DFT-LDA run on GeSi5C6 (#156) finished: orientationally averaged effective hole mass (harmonic average) = 0.613 m0
DFT (PBE) run on Hg4Zn4S7Se (#156), under uniaxial strain of -1.5% in the [0001] direction finished: wavenumber of the lowest-lying optical phonon at the Brillouin zone centre (negative if imaginary) = 17.28 cm-1
Stillinger-Weber (force field) run on CdZn5S6 (#8), (100)-plane biaxial strain: +2.4% finished: cell volume per atom = 21.1 Å³/atom
LAK run on In2Te5 (#87) finished: orientationally averaged effective hole mass (harmonic average) = 0.642 m0
DFT (PBE) run on ordered Hf0.4Zr0.6O2 (#139), (001)-plane biaxial strain: +0.75% finished: orientationally averaged effective hole mass (harmonic average) = 0.712 m0, total energy per atom referenced to zero strain = 2.056 meV/atom, direction-averaged in-plane stress σip (positive for tension) = 4.372 GPa
r2SCAN meta-GGA run on Ti6BSi2 (#189), (0001)-plane biaxial strain: -0.8% finished: DOS within ~0.2 eV of EF = 0.582 states/eV per atom, total energy per atom referenced to zero strain = 1.879 meV/atom, direction-averaged in-plane stress σip (positive for tension) = -2.607 GPa
r2SCAN+rVV10 run on Ta2O5 (#25), (001)-plane biaxial strain: -2% finished: orientationally averaged effective hole mass (harmonic average) = 1.873 m0
DFT (PBEsol) run on BaSi2 (#191), under uniaxial strain of +1% in the [1-100] direction finished: cell volume per atom = 24.4 Å³/atom; vs lab value: unstrained BaSi2 (P6/mmm): volume 26.87 Å³/atom (diffraction)
r2SCAN meta-GGA run on C40 NbSi2, (0001)-plane biaxial strain: -1.2% finished: out-of-plane strain normal to (0001) = 0.399 %
DFT (PBE) run on orthorhombic MgSiN2 finished: a-axis lattice constant = 5.309 Å, b = 6.495 Å, lattice parameter c = 5.027 Å, crystallographic density Dx = 3.081 g/cc, mean nearest-neighbor separation = 1.836 Å, shortest Mg nearest-neighbor distance = 2.081 Å; vs lab value: a = 5.272, b = 6.473, c = 4.986 Å (300 K, time-of-flight neutron powder diffraction, on the paper's own axes), density 3140 kg/m³ (ceramic, 300 K)
DFT (PBEsol) run on WVO4 (#65), under uniaxial strain of -2% in the [100] direction finished: a-axis lattice constant = 6.494 Å, b = 6.777 Å, lattice parameter c = 2.810 Å, crystallographic density Dx = 8.023 g/cc, mean nearest-neighbor separation = 1.929 Å, minimum first-shell distance around V = 1.936 Å
r2SCAN meta-GGA run on TaTiRu3Co3 (#99), (001)-plane biaxial strain: -3% finished: cell volume per atom = 12.6 Å³/atom